Calculated properties

1. Sn2NaAs2 in R-3m: rev-vdW-DF2 cell parameter a 4.050 Å, c-axis lattice parameter 27.62 Å, density ρ 5.210 g/cm³, mean NN distance 2.788 Å [measured: a = 4.006, c = 27.581 Å (diffraction)]